Relaxed structures from a DFT study of Nb on Zn's site in ZnTe (F-43m)

They can include metastable forms and reference structures, such as a clean host or a free molecule. Learned potentials proposed many of the starting structures, and made any amorphous part.

A periodic cell (NbTe27Zn26, charge +3), relaxed in r2SCAN+rVV10:
54
Lattice="9.1221 0 -9.1221 0 9.1221 -9.1221 9.1221 9.1221 0" pbc="T T T"
Te 10.585 10.604 -16.791
Te 13.682 13.679 -16.695
Te 16.668 16.699 -16.664
Te 10.642 7.61 -13.654
Te 13.684 10.691 -13.682
Te 10.674 13.679 -13.684
Te 16.699 13.68 -13.679
Te 13.683 16.705 -13.683
Te 7.615 10.632 -13.649
Zn 6.102 6.111 -12.139
Zn 9.128 9.121 -12.126
Zn 12.136 12.149 -12.13
Te 13.684 13.679 -10.665
Te 10.711 16.702 -10.69
Te 10.633 4.589 -10.631
Te 7.605 7.605 -10.638
Te 13.656 7.606 -10.642
Te 4.596 10.633 -10.627
Te 10.636 10.635 -10.637
Te 16.759 10.637 -10.596
Te 7.614 13.655 -10.632
Zn 9.122 6.124 -9.122
Zn 6.117 9.121 -9.114
Zn 12.129 9.119 -9.129
Zn 9.122 12.132 -9.12
Nb 9.104 18.137 -9.14
Zn 5.995 3.132 -9.013
Zn 3.122 6.013 -9.02
Te 7.61 4.59 -7.612
Te 4.591 7.609 -7.599
Te 10.637 7.605 -7.606
Te 7.607 10.634 -7.606
Te 13.646 10.63 -7.616
Te 10.63 13.654 -7.611
Zn 3.045 3.06 -6.074
Zn 6.067 6.074 -6.061
Zn 12.144 6.113 -6.103
Zn 9.115 9.117 -6.114
Zn 6.114 12.151 -6.107
Zn 5.994 0.12 -5.994
Zn 9.015 3.139 -5.99
Zn 0.096 6.014 -6
Zn 3.119 9.047 -6.002
Te 4.559 4.548 -4.562
Te 7.604 7.605 -4.585
Te 10.626 10.63 -4.595
Zn 3.132 0.123 -3.129
Zn 0.106 3.132 -3.123
Zn 9.037 6.018 -3.112
Zn 3.059 6.074 -3.056
Zn 6.008 9.047 -3.114
Zn 6.077 3.064 -3.046
Zn 3.129 3.135 -0.104
Zn 6.008 6.016 -0.092

A periodic cell (NbTe27Zn26, charge -1, atomic moments summing to 2.4 μB), relaxed in r2SCAN+rVV10 with forces of up to 0.24 eV/Å left:
54
Lattice="9.1221 0 -9.1221 0 9.1221 -9.1221 9.1221 9.1221 0" pbc="T T T"
Zn 12.184 12.183 -18.221
Te 13.697 13.696 -16.717
Te 16.739 16.678 -16.732
Te 10.812 10.75 -16.542
Zn 9.133 12.189 -15.178
Zn 15.197 12.175 -15.195
Zn 12.168 15.202 -15.198
Zn 15.232 18.201 -15.229
Te 10.646 7.576 -13.683
Te 7.599 10.63 -13.694
Te 13.691 10.661 -13.675
Te 10.649 13.695 -13.67
Te 16.716 13.694 -13.693
Te 13.681 16.73 -13.683
Zn 9.131 9.124 -12.173
Zn 6.075 12.146 -12.164
Zn 12.17 12.174 -12.17
Zn 18.227 12.183 -12.185
Zn 9.134 15.199 -12.152
Zn 15.199 15.205 -12.166
Zn 12.15 6.069 -12.144
Zn 12.132 18.203 -12.137
Te 16.566 10.737 -10.807
Te 7.594 13.667 -10.651
Te 10.634 4.531 -10.635
Te 7.6 7.599 -10.643
Te 13.685 7.575 -10.641
Te 4.544 10.628 -10.642
Te 10.646 10.639 -10.647
Te 13.669 13.696 -10.649
Te 10.628 16.679 -10.632
Nb 9.132 0.237 -9.112
Zn 9.122 6.076 -9.122
Zn 6.069 9.123 -9.113
Zn 12.174 9.122 -9.13
Zn 9.122 12.172 -9.122
Zn 15.182 12.178 -9.148
Zn 6.099 15.199 -9.105
Zn 12.147 15.198 -9.136
Te 7.604 4.532 -7.614
Te 4.555 7.577 -7.601
Te 10.642 7.597 -7.603
Te 7.596 10.639 -7.598
Te 13.697 10.626 -7.605
Te 10.649 13.665 -7.594
Zn 6.093 6.07 -6.099
Zn 9.114 9.123 -6.071
Zn 12.171 12.145 -6.078
Zn 9.11 15.196 -6.09
Zn 3.096 9.1 -6.023
Te 4.56 4.553 -4.562
Te 7.599 7.574 -4.563
Te 10.64 10.63 -4.553
Zn 6.04 9.092 -3.083

A periodic cell (NbTe27Zn26, charge -3), relaxed in r2SCAN+rVV10 with forces of up to 0.18 eV/Å left:
54
Lattice="9.1221 0 -9.1221 0 9.1221 -9.1221 9.1221 9.1221 0" pbc="T T T"
Zn 15.301 15.279 -18.184
Nb 9.414 9.495 -17.976
Te 16.891 16.855 -16.875
Te 13.719 13.737 -16.753
Te 10.999 10.925 -16.367
Zn 18.134 15.215 -15.305
Zn 15.261 18.116 -15.314
Zn 15.151 12.173 -15.213
Zn 12.181 15.195 -15.199
Te 10.603 7.524 -13.69
Te 7.578 10.614 -13.724
Te 13.69 10.617 -13.687
Te 10.627 13.738 -13.665
Te 16.695 13.685 -13.711
Te 13.679 16.766 -13.71
Zn 12.161 6.085 -12.156
Zn 9.125 9.128 -12.205
Zn 6.082 12.115 -12.173
Zn 18.145 12.122 -12.181
Zn 12.163 12.176 -12.23
Zn 15.17 15.211 -12.208
Zn 15.241 9.195 -12.138
Zn 9.192 15.28 -12.089
Zn 12.072 18.118 -12.135
Te 10.621 4.545 -10.681
Te 7.596 7.596 -10.662
Te 13.711 7.593 -10.654
Te 4.53 10.611 -10.679
Te 10.642 10.638 -10.671
Te 7.583 13.683 -10.678
Te 13.668 13.686 -10.684
Te 16.8 10.569 -10.597
Te 10.504 16.858 -10.51
Zn 15.206 12.114 -9.254
Zn 12.067 15.221 -9.26
Zn 9.114 12.195 -9.15
Zn 9.123 6.072 -9.134
Zn 6.055 9.129 -9.133
Zn 12.194 9.132 -9.143
Te 4.562 7.525 -7.663
Te 7.567 4.546 -7.646
Te 10.642 7.601 -7.614
Te 7.592 10.64 -7.615
Te 13.706 10.64 -7.615
Te 10.646 13.674 -7.616
Zn 9.063 3.092 -6.056
Zn 6.097 6.087 -6.106
Zn 3.071 8.956 -6.066
Zn 9.115 9.129 -6.066
Zn 12.157 12.149 -6.107
Te 4.564 4.548 -4.574
Te 7.599 7.594 -4.553
Te 10.646 10.642 -4.561
Zn 3.084 3.084 -0.055

A periodic cell (NbTe27Zn26, charge -2, atomic moments summing to 0.8 μB), relaxed in r2SCAN+rVV10 with forces of up to 0.21 eV/Å left:
54
Lattice="9.1221 0 -9.1221 0 9.1221 -9.1221 9.1221 9.1221 0" pbc="T T T"
Nb 9.418 9.515 -17.963
Te 16.855 16.8 -16.852
Te 13.721 13.738 -16.754
Te 11.016 10.957 -16.35
Zn 18.172 15.212 -15.269
Zn 15.243 18.129 -15.31
Zn 15.152 12.163 -15.22
Zn 12.171 15.196 -15.209
Te 10.615 7.54 -13.683
Te 7.57 10.603 -13.722
Te 13.691 10.611 -13.688
Te 10.627 13.736 -13.663
Te 16.69 13.677 -13.711
Te 13.673 16.75 -13.715
Zn 12.17 6.083 -12.153
Zn 9.121 9.132 -12.195
Zn 15.234 9.174 -12.154
Zn 6.07 12.116 -12.187
Zn 12.159 12.167 -12.23
Zn 18.2 12.156 -12.184
Zn 15.174 15.212 -12.206
Zn 9.164 15.259 -12.108
Zn 12.071 18.123 -12.143
Te 10.636 4.548 -10.66
Te 7.596 7.592 -10.665
Te 13.707 7.596 -10.651
Te 4.535 10.601 -10.691
Te 10.64 10.642 -10.67
Te 7.578 13.667 -10.689
Te 13.67 13.676 -10.69
Te 16.76 10.616 -10.637
Te 10.512 16.817 -10.533
Zn 15.203 12.147 -9.201
Zn 9.109 12.188 -9.15
Zn 12.099 15.224 -9.239
Zn 9.126 6.084 -9.13
Zn 6.063 9.127 -9.14
Zn 12.184 9.136 -9.144
Zn 6.163 15.25 -9.098
Te 4.571 7.534 -7.657
Te 7.588 4.55 -7.63
Te 10.643 7.606 -7.613
Te 7.587 10.639 -7.62
Te 13.691 10.649 -7.615
Te 10.639 13.687 -7.627
Zn 6.097 6.084 -6.1
Zn 3.078 8.963 -6.071
Zn 9.111 9.132 -6.075
Zn 12.149 12.162 -6.104
Zn 9.053 3.085 -6.031
Te 4.559 4.552 -4.577
Te 7.6 7.594 -4.562
Te 10.639 10.643 -4.565
Zn 3.111 3.073 -0.068

A periodic cell (NbTe27Zn26, charge -2, atomic moments summing to 1.9 μB), relaxed in r2SCAN+rVV10 with forces of up to 0.23 eV/Å left:
54
Lattice="9.1221 0 -9.1221 0 9.1221 -9.1221 9.1221 9.1221 0" pbc="T T T"
Te 16.843 16.729 -16.836
Te 13.697 13.71 -16.715
Te 10.846 10.769 -16.507
Zn 15.278 18.102 -15.283
Zn 9.124 12.177 -15.162
Zn 15.192 12.184 -15.193
Zn 12.187 15.213 -15.18
Te 10.633 7.565 -13.689
Te 7.584 10.614 -13.712
Te 13.698 10.661 -13.667
Te 10.653 13.713 -13.668
Te 16.708 13.714 -13.698
Te 13.681 16.769 -13.684
Zn 9.124 9.128 -12.185
Zn 6.064 12.12 -12.176
Zn 12.172 12.184 -12.174
Zn 15.179 15.219 -12.184
Zn 12.145 6.076 -12.139
Zn 9.161 15.201 -12.11
Zn 12.077 18.103 -12.092
Te 16.557 10.746 -10.823
Te 4.527 10.613 -10.658
Te 7.579 13.653 -10.664
Te 13.668 13.71 -10.654
Te 10.634 4.526 -10.636
Te 7.6 7.596 -10.644
Te 13.692 7.566 -10.627
Te 10.646 10.639 -10.649
Te 10.523 16.73 -10.528
Zn 12.107 15.204 -9.163
Nb 9.148 0.349 -9.095
Zn 9.123 6.072 -9.12
Zn 6.057 9.128 -9.121
Zn 12.183 9.129 -9.124
Zn 3.075 12.168 -9.109
Zn 9.119 12.182 -9.125
Zn 15.168 12.165 -9.146
Zn 6.138 15.202 -9.077
Te 7.603 4.525 -7.613
Te 4.549 7.567 -7.613
Te 10.643 7.595 -7.6
Te 7.593 10.64 -7.599
Te 13.71 10.617 -7.592
Te 10.656 13.655 -7.586
Zn 6.098 6.076 -6.105
Zn 9.118 9.129 -6.062
Zn 12.175 12.127 -6.071
Zn 9.085 15.202 -6.13
Zn 3.104 9.082 -6.015
Te 4.559 4.558 -4.562
Te 7.614 7.563 -4.557
Te 10.651 10.619 -4.537
Zn 6.044 9.077 -3.08
Zn 9.107 12.177 -3.083

A periodic cell (NbTe27Zn26, atomic moments summing to 2 μB), relaxed in r2SCAN+rVV10:
54
Lattice="9.1221 0 -9.1221 0 9.1221 -9.1221 9.1221 9.1221 0" pbc="T T T"
Te 13.692 13.694 -16.722
Te 16.705 16.71 -16.727
Te 10.829 10.728 -16.533
Zn 9.114 12.192 -15.164
Zn 15.204 12.169 -15.206
Zn 18.236 15.212 -15.207
Te 10.634 7.577 -13.668
Te 7.599 10.635 -13.683
Te 13.684 10.653 -13.681
Te 10.646 13.694 -13.673
Te 16.721 13.686 -13.689
Te 13.683 16.729 -13.683
Zn 6.082 6.089 -12.161
Zn 9.124 9.13 -12.159
Zn 6.084 12.166 -12.159
Zn 12.159 12.169 -12.161
Te 16.602 10.641 -10.766
Te 10.639 16.707 -10.662
Te 10.624 4.528 -10.638
Te 7.601 7.598 -10.642
Te 13.665 7.581 -10.647
Te 4.559 10.635 -10.645
Te 10.641 10.641 -10.641
Te 7.6 13.684 -10.644
Te 13.677 13.686 -10.643
Nb 9.175 0.173 -9.072
Zn 9.122 6.082 -9.121
Zn 15.198 6.086 -9.128
Zn 6.083 9.13 -9.118
Zn 12.163 9.127 -9.124
Zn 3.077 12.19 -9.127
Zn 9.121 12.177 -9.122
Zn 15.184 12.159 -9.14
Zn 12.158 15.212 -9.129
Te 7.605 4.528 -7.619
Te 4.572 7.577 -7.608
Te 10.64 7.596 -7.604
Te 7.602 10.641 -7.603
Te 13.681 10.636 -7.603
Te 10.64 13.686 -7.603
Zn 6.079 0.001 -6.08
Zn 3.037 3.046 -6.084
Zn 6.09 6.057 -6.095
Zn 12.163 6.09 -6.081
Zn 9.12 9.127 -6.081
Zn 3.117 9.046 -6.001
Te 4.559 4.55 -4.562
Te 7.596 7.581 -4.579
Te 10.641 10.636 -4.562
Zn 6.016 9.07 -3.107
Zn 9.104 12.161 -3.062
Zn 3.027 6.057 -3.03
Zn 9.115 6.085 -3.048
Zn 12.163 9.122 -3.043

A periodic cell (NbTe27Zn26, charge +2, atomic moments summing to 0.7 μB), relaxed in r2SCAN+rVV10 with forces of up to 0.21 eV/Å left:
54
Lattice="9.1221 0 -9.1221 0 9.1221 -9.1221 9.1221 9.1221 0" pbc="T T T"
Te 10.647 10.648 -16.746
Te 13.661 13.663 -16.711
Te 16.611 16.66 -16.668
Te 10.639 7.607 -13.67
Te 7.619 10.633 -13.66
Te 13.68 10.667 -13.685
Te 10.673 13.676 -13.681
Te 16.696 13.676 -13.682
Te 13.683 16.715 -13.683
Zn 6.09 6.103 -12.144
Zn 9.13 9.121 -12.132
Zn 12.157 12.155 -12.136
Te 13.698 13.668 -10.651
Te 10.766 16.668 -10.69
Te 10.633 4.584 -10.641
Te 7.6 7.599 -10.642
Te 13.662 7.606 -10.646
Te 4.589 10.646 -10.64
Te 10.642 10.641 -10.639
Te 16.703 10.668 -10.639
Te 7.609 13.672 -10.637
Zn 9.123 6.115 -9.12
Zn 6.103 9.127 -9.121
Zn 12.144 9.127 -9.121
Zn 9.122 12.147 -9.121
Nb 9.109 18.144 -9.134
Zn 6.041 3.099 -9.042
Zn 3.125 6.022 -9.044
Te 7.612 4.582 -7.601
Te 4.585 7.608 -7.593
Te 10.643 7.6 -7.602
Te 7.601 10.64 -7.604
Te 13.656 10.644 -7.604
Te 10.634 13.671 -7.607
Zn 3.033 3.062 -6.066
Zn 6.077 6.082 -6.064
Zn 12.156 6.104 -6.096
Zn 9.114 9.119 -6.107
Zn 6.09 12.156 -6.102
Zn 6.016 0.096 -6.014
Zn 9.044 3.12 -6.008
Zn 0.067 6.03 -6.014
Zn 3.088 9.078 -6.031
Te 4.56 4.558 -4.562
Te 7.606 7.603 -4.568
Te 10.625 10.631 -4.584
Zn 3.113 0.099 -3.107
Zn 0.082 3.118 -3.108
Zn 6.091 3.064 -3.054
Zn 9.067 6.034 -3.096
Zn 3.049 6.084 -3.053
Zn 6.031 9.079 -3.091
Zn 3.079 3.096 -0.076
Zn 6 6.018 -0.066

A periodic cell (NbTe64Zn63, charge +1, atomic moments summing to 1.4 μB), relaxed in r2SCAN+rVV10:
128
Lattice="-12.1628 0 12.1628 0 12.1628 12.1628 -12.1628 12.1628 0" pbc="T T T"
Zn -3.082 3.085 0.036
Zn -6.074 6.075 0.016
Zn -9.069 9.071 0.033
Zn -9.114 6.076 3.05
Zn -3.09 0.038 3.09
Zn -6.09 3.051 3.05
Zn -0.035 3.083 3.081
Zn -3.05 6.09 3.051
Zn -12.131 9.07 3.095
Zn -6.074 9.114 3.05
Zn -9.081 12.132 3.082
Te -4.562 4.561 4.563
Te -7.6 7.599 4.563
Te -10.643 10.641 4.574
Te -13.682 13.682 4.574
Zn -6.082 0.013 6.082
Zn -9.113 3.051 6.074
Zn -3.05 3.051 6.089
Zn -12.148 6.076 6.088
Zn -6.081 6.084 6.082
Zn -0.016 6.075 6.074
Zn -15.2 9.124 6.093
Zn -9.113 9.114 6.088
Zn -3.05 9.115 6.075
Zn -12.162 12.164 6.102
Zn -6.083 12.15 6.08
Zn -9.125 15.2 6.09
Te -7.6 4.561 7.601
Te -10.642 7.602 7.604
Te -4.561 7.6 7.602
Te -13.683 10.641 7.606
Te -7.604 10.641 7.604
Te -16.723 13.682 7.603
Te -10.642 13.683 7.607
Te -13.684 16.72 7.604
Zn -9.073 0.039 9.073
Zn -12.129 3.084 9.082
Zn -6.074 3.051 9.113
Zn -15.2 6.091 9.126
Zn -9.113 6.09 9.113
Zn -3.049 6.076 9.114
Zn -18.233 9.124 9.127
Zn -12.161 9.126 9.125
Zn -6.089 9.115 9.113
Zn -0.033 9.069 9.067
Zn -3.084 12.132 9.079
Zn -15.202 12.166 9.124
Zn -9.125 12.162 9.125
Zn -12.166 15.203 9.125
Zn -6.091 15.201 9.124
Zn -9.124 18.232 9.125
Te -10.642 4.573 10.643
Te -13.683 7.605 10.643
Te -7.604 7.602 10.643
Te -16.72 10.641 10.643
Te -10.643 10.642 10.643
Te -4.574 10.64 10.643
Te -19.752 13.682 10.644
Te -13.683 13.682 10.643
Te -7.606 13.683 10.643
Te -16.722 16.72 10.642
Te -10.642 16.719 10.643
Te -13.683 19.751 10.643
Zn -9.082 3.084 12.127
Zn -6.09 6.074 12.147
Zn -3.097 9.069 12.129
Zn -12.163 6.104 12.163
Zn -15.201 9.126 12.165
Zn -9.125 9.126 12.161
Zn -18.224 12.164 12.164
Zn -12.163 12.165 12.163
Zn -6.102 12.164 12.163
Zn -15.201 15.202 12.16
Zn -9.125 15.203 12.165
Zn -12.163 18.226 12.163
Nb -12.162 24.285 12.165
Te -13.683 4.573 13.684
Te -16.721 7.602 13.684
Te -10.642 7.605 13.684
Te -19.751 10.64 13.684
Te -13.682 10.642 13.683
Te -7.605 10.641 13.684
Te -22.759 13.729 13.729
Te -16.719 13.683 13.684
Te -10.642 13.682 13.684
Te -4.573 13.683 13.684
Te -19.76 16.725 13.691
Te -13.682 16.719 13.684
Te -7.603 16.721 13.685
Te -16.74 19.743 13.691
Te -10.642 19.752 13.684
Te -13.753 22.733 13.749
Zn -9.126 6.091 15.2
Zn -12.165 9.126 15.201
Zn -6.093 9.124 15.2
Zn -15.201 12.162 15.201
Zn -9.124 12.166 15.202
Zn -18.235 15.2 15.201
Zn -12.16 15.203 15.201
Zn -15.202 18.232 15.201
Te -13.683 7.602 16.722
Te -16.721 10.641 16.722
Te -10.642 10.641 16.721
Te -19.758 13.688 16.731
Te -13.683 13.683 16.72
Te -7.602 13.682 16.724
Te -22.798 16.725 16.729
Te -16.726 16.722 16.726
Te -10.641 16.721 16.723
Te -13.691 19.745 16.74
Te -19.765 19.761 16.724
Te -16.733 22.795 16.734
Zn -9.126 9.124 18.233
Zn -12.163 12.165 18.224
Zn -15.202 15.201 18.235
Zn -18.244 18.247 18.245
Te -22.798 19.743 19.749
Te -13.683 10.641 19.753
Te -16.731 13.688 19.757
Te -10.643 13.683 19.753
Te -19.762 16.722 19.763
Te -13.69 16.726 19.761
Te -16.723 19.762 19.766
Te -19.756 22.795 19.757
Te -22.739 22.734 22.737
Te -13.729 13.724 22.762
Te -16.728 16.726 22.798
Te -19.749 19.745 22.799

A periodic cell (NbTe64Zn63, charge -1, atomic moments summing to 2.4 μB), relaxed in r2SCAN+rVV10:
128
Lattice="-12.1628 0 12.1628 0 12.1628 12.1628 -12.1628 12.1628 0" pbc="T T T"
Zn -9.064 12.152 3.1
Te -13.681 13.676 4.55
Te -4.559 4.555 4.559
Te -7.601 7.597 4.561
Te -10.642 10.631 4.558
Zn -6.082 6.076 6.08
Zn -9.13 9.123 6.08
Zn -12.159 12.161 6.065
Zn -6.078 12.158 6.085
Zn -15.197 15.191 6.071
Te -7.603 4.555 7.604
Te -10.642 7.596 7.604
Te -4.561 7.597 7.601
Te -13.682 10.641 7.601
Te -7.601 10.635 7.603
Te -16.725 13.68 7.602
Te -10.643 13.678 7.6
Te -13.684 16.719 7.599
Zn -9.133 6.069 9.133
Zn -12.166 9.119 9.12
Zn -6.078 9.122 9.13
Zn -15.205 12.159 9.121
Zn -9.12 12.164 9.12
Zn -3.092 12.15 9.069
Zn -18.257 15.189 9.131
Zn -12.159 15.204 9.119
Zn -15.201 18.242 9.125
Zn -12.147 21.274 9.126
Te -10.645 4.545 10.646
Te -13.682 7.596 10.644
Te -7.603 7.596 10.643
Te -16.725 10.642 10.644
Te -10.643 10.639 10.643
Te -4.553 10.627 10.645
Te -19.781 13.673 10.646
Te -13.682 13.68 10.643
Te -7.598 13.677 10.644
Te -16.728 16.718 10.642
Te -10.642 16.721 10.643
Te -13.686 19.756 10.639
Nb -12.156 0.223 12.169
Zn -12.163 6.068 12.162
Zn -15.206 9.119 12.159
Zn -9.12 9.119 12.166
Zn -18.262 12.161 12.166
Zn -12.163 12.162 12.162
Zn -6.064 12.159 12.158
Zn -21.26 15.232 12.183
Zn -15.207 15.204 12.166
Zn -9.119 15.204 12.159
Zn -18.229 18.258 12.166
Zn -12.163 18.255 12.163
Zn -15.194 21.275 12.182
Te -13.68 4.545 13.68
Te -16.722 7.596 13.683
Te -10.643 7.596 13.682
Te -19.77 10.631 13.682
Te -13.683 10.639 13.683
Te -7.601 10.641 13.681
Te -16.726 13.678 13.682
Te -10.643 13.68 13.683
Te -4.545 13.672 13.681
Te -13.683 16.721 13.683
Te -7.598 16.718 13.684
Te -19.732 16.753 13.689
Te -16.729 19.76 13.692
Te -10.638 19.757 13.687
Te -13.662 22.761 13.669
Te -22.645 13.792 13.848
Zn -15.194 6.069 15.192
Zn -18.247 9.123 15.194
Zn -12.16 9.119 15.205
Zn -15.206 12.164 15.205
Zn -9.121 12.159 15.204
Zn -24.309 15.235 15.232
Zn -18.243 15.207 15.209
Zn -12.167 15.204 15.206
Zn -6.07 15.189 15.194
Zn -21.28 18.244 15.208
Zn -15.207 18.246 15.207
Zn -9.125 18.242 15.2
Zn -18.243 21.284 15.206
Zn -12.177 21.275 15.2
Zn -15.171 24.283 15.175
Te -13.683 7.595 16.721
Te -16.724 10.636 16.724
Te -10.643 10.641 16.725
Te -13.682 13.678 16.727
Te -7.601 13.68 16.724
Te -16.722 16.725 16.724
Te -10.642 16.719 16.727
Te -19.762 19.767 16.726
Te -13.691 19.759 16.73
Te -16.723 22.806 16.724
Te -19.726 13.694 16.762
Te -22.799 16.754 16.757
Zn -15.197 9.122 18.245
Zn -21.28 15.207 18.245
Zn -15.208 15.206 18.244
Zn -18.244 18.247 18.244
Zn -12.167 18.257 18.23
Zn -21.282 21.284 18.245
Zn -15.207 21.283 18.242
Zn -18.244 24.319 18.244
Zn -12.167 12.16 18.26
Zn -9.13 15.191 18.253
Zn -24.323 18.259 18.259
Te -16.755 13.693 19.733
Te -13.689 16.752 19.734
Te -13.682 10.629 19.768
Te -10.644 13.675 19.776
Te -19.764 16.725 19.766
Te -22.796 19.759 19.759
Te -16.725 19.766 19.764
Te -19.764 22.806 19.765
Zn -18.245 15.206 21.279
Zn -12.182 15.231 21.257
Zn -21.281 18.246 21.282
Zn -15.208 18.243 21.28
Zn -18.246 21.283 21.282
Zn -21.317 24.283 21.313
Te -13.834 13.785 22.651
Te -16.754 16.751 22.8
Te -19.759 19.76 22.797
Te -22.824 22.76 22.819
Zn -15.229 15.229 24.305
Zn -18.258 18.257 24.321
Zn -21.293 21.277 24.308

A periodic cell (NbTe64Zn63, atomic moments summing to 2 μB), relaxed in r2SCAN+rVV10:
128
Lattice="-12.1628 0 12.1628 0 12.1628 12.1628 -12.1628 12.1628 0" pbc="T T T"
Zn -3.035 6.059 3.028
Zn -6.073 9.103 3.038
Zn -9.015 12.092 3.149
Zn -12.165 15.235 3.091
Te -4.56 4.553 4.558
Te -7.602 7.593 4.561
Te -10.645 10.622 4.575
Te -13.684 13.673 4.561
Zn -6.082 0.002 6.08
Zn -3.041 3.036 6.079
Zn -6.083 6.073 6.08
Zn -0.004 6.093 6.096
Zn -15.203 9.121 6.082
Zn -9.126 9.101 6.092
Zn -3.042 9.101 6.065
Zn -6.075 12.14 6.088
Zn -12.16 12.162 6.085
Zn -9.12 15.201 6.088
Te -7.604 4.553 7.603
Te -10.647 7.584 7.61
Te -4.563 7.593 7.6
Te -13.682 10.638 7.603
Te -7.607 10.63 7.603
Te -16.723 13.679 7.602
Te -10.643 13.679 7.603
Te -13.685 16.719 7.601
Zn -3.132 12.109 9.031
Zn -6.084 3.036 9.122
Zn -15.205 6.084 9.121
Zn -9.134 6.058 9.129
Zn -18.244 9.121 9.123
Zn -12.164 9.118 9.122
Zn -6.097 9.101 9.121
Zn -0.008 9.115 9.109
Zn -15.204 12.16 9.122
Zn -9.122 12.161 9.121
Zn -12.163 15.204 9.122
Zn -6.088 15.201 9.119
Zn -15.203 18.243 9.123
Zn -9.124 18.244 9.123
Te -10.656 4.527 10.647
Te -13.681 7.595 10.645
Te -7.614 7.583 10.643
Te -16.723 10.638 10.644
Te -10.643 10.637 10.642
Te -4.58 10.622 10.635
Te -19.765 13.673 10.642
Te -13.683 13.679 10.642
Te -7.603 13.679 10.643
Te -16.724 16.719 10.641
Te -10.644 16.723 10.644
Te -13.685 19.763 10.64
Zn -3.067 15.198 12.141
Nb -12.101 0.203 12.222
Zn -12.164 6.07 12.162
Zn -6.067 6.092 12.159
Zn -15.203 9.118 12.161
Zn -9.124 9.118 12.163
Zn -3.052 9.116 12.155
Zn -18.241 12.162 12.165
Zn -12.164 12.161 12.162
Zn -6.084 12.159 12.157
Zn -21.236 15.233 12.162
Zn -15.203 15.204 12.163
Zn -9.124 15.203 12.161
Zn -12.164 18.249 12.161
Zn -6.089 18.245 12.16
Te -13.679 4.527 13.67
Te -16.717 7.586 13.68
Te -10.646 7.595 13.679
Te -19.751 10.622 13.681
Te -13.683 10.637 13.682
Te -7.603 10.638 13.681
Te -16.723 13.679 13.682
Te -10.643 13.679 13.683
Te -4.562 13.675 13.681
Te -19.738 16.746 13.69
Te -13.682 16.723 13.681
Te -7.602 16.721 13.683
Te -16.722 19.765 13.685
Te -10.644 19.766 13.682
Te -13.693 22.794 13.669
Te -22.597 13.772 13.893
Zn -9.121 6.087 15.204
Zn -12.163 9.118 15.202
Zn -6.083 9.122 15.201
Zn -15.204 12.161 15.203
Zn -9.123 12.159 15.202
Zn -18.238 15.201 15.205
Zn -12.165 15.203 15.201
Zn -6.082 15.2 15.2
Zn -15.203 18.244 15.201
Zn -9.127 18.245 15.199
Zn -12.172 21.285 15.2
Zn -15.209 24.315 15.203
Te -13.682 7.584 16.712
Te -16.723 10.63 16.719
Te -10.644 10.638 16.722
Te -13.682 13.679 16.722
Te -7.603 13.68 16.723
Te -16.721 16.727 16.723
Te -10.642 16.72 16.723
Te -19.763 19.766 16.725
Te -13.684 19.763 16.723
Te -16.726 22.803 16.727
Te -19.718 13.689 16.77
Te -22.798 16.747 16.751
Zn -9.124 9.122 18.242
Zn -12.168 12.159 18.241
Zn -15.206 15.201 18.237
Zn -9.125 15.2 18.244
Zn -18.244 18.246 18.244
Zn -12.166 18.244 18.236
Te -13.69 10.623 19.745
Te -16.758 13.691 19.731
Te -10.644 13.675 19.763
Te -19.766 16.727 19.768
Te -13.689 16.73 19.753
Te -22.803 19.765 19.766
Te -16.724 19.764 19.765
Te -19.761 22.803 19.762
Zn -12.184 15.199 21.257
Zn -21.285 24.314 21.279
Te -13.818 13.678 22.669
Te -16.735 16.73 22.8
Te -19.765 19.763 22.804
Te -22.819 22.793 22.792
Zn -21.289 21.285 24.317
